Crystal & Symmetry & Functional & Equilibrium volume at 300 K (r2SCAN + phonons) [A^3/atom] & experimental value \\
\hline
Li2BeF4 & Fd-3m & r2SCAN+rVV10, at 300 K with vibrations & 8.38 & Li2BeF4 (R-3): volume = 10.82 Å³/atom (diffraction) \\
Al$_{2}$Ge$_{2}$O$_{7}$ & #2 & r2SCAN, at 300 K with vibrations & 9.16 & Al2Ge2O7 (C2/c): volume = 11.39 Å³/atom (diffraction) \\